Computed values

L10 NiCu (space group P4/mmm) by DFT-r2SCAN (remark: doubtful) -> density of states within about 0.2 eV of the Fermi level 1.014 states/eV per atom
ordered Ba0.5Sr0.5CrO3 (space group Fm-3m) by DFT-PBE (remark: not the ground state) -> net magnetic moment 0.4 μB per atom
HfMoN2 (space group Pmmn) by MACE-MPA-0 (machine-learned potential) -> formation energy -0.9 eV per atom
GeSiO4 (space group Cmmm), +3.38% shear strain between [001] and [100] by DFT-r2SCAN -> calculated smallest direct gap 4.049 eV
Mg2CdAsP (space group Pmm2), -1.2% uniaxial strain along [010] by DFT-PBEsol -> energy relative to the unstrained cell 0.930 meV/atom, uniaxial stress, positive in tension -1.144 GPa
SrAl2HfO6 (space group P4/mmm), at 6 GPa by mBJ -> mean electron effective mass 0.72 electron masses
NiHg4 (space group Im-3m), at 1.5 GPa by DFT-PBEsol -> volume 21 Å³ per atom
tetragonal strontium zirconium trioxide (space group I4/mcm) by rigid-ion Morse (force field) -> volume 14 Å³ per atom [observed: SrZrO3 (Pnma): volume = 13.79 Å³/atom (diffraction)]
Sr2HfMnO6 (space group P4/mmm), [100] axis strained uniaxially by +1.5% by SevenNet-l3i5 (machine-learned potential) (remark: not the ground state) -> volume 13 Å³ per atom
elemental selenium (space group P3_121) by revPBE+D3 -> mean electron effective mass 0.14 electron masses
LiCo6Ge6 (space group P6/mmm) by DFT-PBE -> lattice constant a 5.048 Å, lattice constant c 7.666 Å [observed: a = 5.048, c = 7.729 Å (diffraction)]
NbNiSi (space group F-43m) by DFT-r2SCAN -> bulk modulus 189 GPa
ordered CaTi0.5Zr0.5O3 (space group P4/mmm), at 8 GPa by mBJ (remark: doubtful) -> hole mass (harmonic mean over directions) 1.536 m_e
RuPdSn8 (space group I-4c2) by DFT-PBEsol -> density 8.382 g/cm³, mean distance to the nearest neighbour 2.747 Å, lattice constant a 6.315 Å, lattice constant c 22.99 Å, mean distance from the Pd site to its 8 nearest neighbours 2.767 Å
SrHg4S5 (space group R-3m) by PET-OMAD-S (machine-learned potential) (remark: without LO-TO splitting) -> highest zone-center phonon frequency 252 cm⁻¹
ordered Sn0.5Ge0.5Te (space group R-3m), (0001) plane strained biaxially by +1.6%, remaining dimensions unchanged by DFT-r2SCAN -> mean distance to the nearest neighbour 3.085 Å, shortest distance from Ge to its first shell of neighbours 3.051 Å, longest distance from Ge to its first shell of neighbours 3.051 Å
cubic strontium titanium trioxide (space group Pm-3m), (110) plane strained biaxially by +1% by PET-OMat-S (machine-learned potential) -> volume 12 Å³ per atom [observed: unstrained SrTiO3 (Pm-3m): volume = 11.91 Å³/atom (diffraction)]
FeTaO4 (space group F222) by MACE-MPA-0 (machine-learned potential) -> bulk modulus 167 GPa
ordered Cd0.5Zn0.5S0.5Se0.5 (space group Pmc2_1), [010] axis strained uniaxially by +1.2% by RPBE -> calculated band gap 1.2 eV [observed: Cd0.5Zn0.5S0.5Se0.5 (wurtzite, P63mc): band gap = 2.43 eV (film, 300 K, optical transmission)]
PdNi2 (space group Immm) by PET-OMat-S (machine-learned potential) -> formation energy 0.0 eV per atom
Na2MgSn (space group P63/mmc), -1% uniaxial strain along [0001] by DFT-PBEsol -> mean transverse strain 0.078 %
MgAuZn2 (space group Fm-3m) by DFT-PBE -> volume 16 Å³ per atom
ordered PbZr0.5Ti0.5O3 (space group Amm2), (001) plane strained biaxially by +1.5% by DFT-PBEsol -> lattice constant a 4.081 Å, lattice constant b 8.128 Å, lattice constant c 8.209 Å, density 7.921 g/cm³, mean distance to the nearest neighbour 2.048 Å, shortest distance from Pb to its first shell of neighbours 2.437 Å
ordered BaTi0.5Zr0.5O3 (space group P4/mmm) by DFT-HSE06 -> calculated band gap 3.3 eV [observed: BaTi0.5Zr0.5O3 (alloy, Pm-3m): band gap = 3.3 eV (diffuse reflectance)]
InAlO3 (space group P63/mmc) by HSE06@PBE -> calculated band gap 3.7 eV
Sn3PtS8 (space group R-3m), (0001) plane strained biaxially by +1.6% by vdW-DF -> calculated smallest direct gap 0.923 eV
Pb3TiF10 (space group Pmmm) by PET-MAD-S 1.6 (machine-learned potential) -> volume 13 Å³ per atom
ordered Li2Si0.5Ge0.5O3 (space group Cm), [001] axis strained uniaxially by -2.4% by DFT-PBEsol -> volume 10 Å³ per atom
W2MoN3 (space group R3) by PET-MAD-S 1.6 (machine-learned potential) -> volume 12 Å³ per atom
GeSiC2 (space group P-6m2), +0.5% uniaxial strain along [0001] by PBEsol+D3(BJ)-ATM -> hole mass (harmonic mean over directions) 0.503 m_e
V2Nb2MoC5 (space group R-3m) by MACE-MPA-0 (machine-learned potential) -> volume 10 Å³ per atom
ordered ZnS0.125Se0.5Te0.375 (space group P3m1) by PET-OMat-S (machine-learned potential) -> elastic constant C44 19.84 GPa, Poisson's ratio (Hill average) 0.300, longitudinal speed of sound in a polycrystal 3.989 km/s, transverse speed of sound in a polycrystal 2.132 km/s, elastic Debye temperature 241.2 K